MgPb3Sn2Te6 in #156 was studied in vdW-DF2, where its mean atomic volume equals 36.7 Å^3/atom. Within PBEsol, AgC5N6H3 in #14 (+1.2% strain applied along the [001] axis) (remark: doubtful: the cell isn't fully relaxed) is found to have a mean atomic volume of 10.8 Å^3/atom. In experiments on unstrained AgC5N6H3 (P21/c), the volume is 10.72 Å³/atom (273 K, diffraction). Zr3InN in #221 (-3% strain applied along the [001] axis) was studied in PBEsol, where its mean atomic volume equals 17.7 Å^3/atom. V9Nb2 in #12 was studied in PBEsol, where its mean atomic volume equals 13.8 Å^3/atom. TiRuNi3Al3 in #38 (-1.6% strain applied along the [100] axis) was studied in PBEsol, where its mean atomic volume equals 12.4 Å^3/atom. PuGe in Pnma (+0.5% biaxial strain in the (100) plane) was studied in PBEsol, where its mean atomic volume equals 22.2 Å^3/atom. Within SevenNet-l3i5 (machine-learned potential), Ta5WNb6 in #71 is found to have a mean atomic volume of 18.2 Å^3/atom. UCuGe in #187 was studied in optPBE-vdW, where its mean atomic volume equals 19.6 Å^3/atom. RbPbCl3 in R-3c was studied in HSE06, where its mean atomic volume equals 34.9 Å^3/atom. Within PBEsol, RuNiCu9Al in P3m1 is found to have a mean atomic volume of 11.8 Å^3/atom. GaAl4As4Sb in #44 ((001) plane strained biaxially by +0.75%) was studied in MACE-MPA-0 (machine-learned potential), where its mean atomic volume equals 24.6 Å^3/atom. Within EAM (force field), TiPdAl in #194 is found to have a mean atomic volume of 17.0 Å^3/atom. Within PBEsol, Cu3Se2 in #155 ((0001) plane strained biaxially by +1.2%) is found to have a mean atomic volume of 16.3 Å^3/atom. Measurements on unstrained Cu3Se2 (P-421m) find a volume of 17.56 Å³/atom (diffraction). Ce2CuRuSi2 in #115 ((001) plane strained biaxially by +0.75%) was studied in PBEsol, where its mean atomic volume equals 18.6 Å^3/atom. Cr7Ga in #139 was studied in PBEsol (remark: doubtful), where its mean atomic volume equals 11.7 Å^3/atom. Within rigid-ion Morse (force field), Ba3SiO5 in #140 is found to have a mean atomic volume of 17.0 Å^3/atom. Experimentally, it has a volume of 16.62 Å³/atom (diffraction).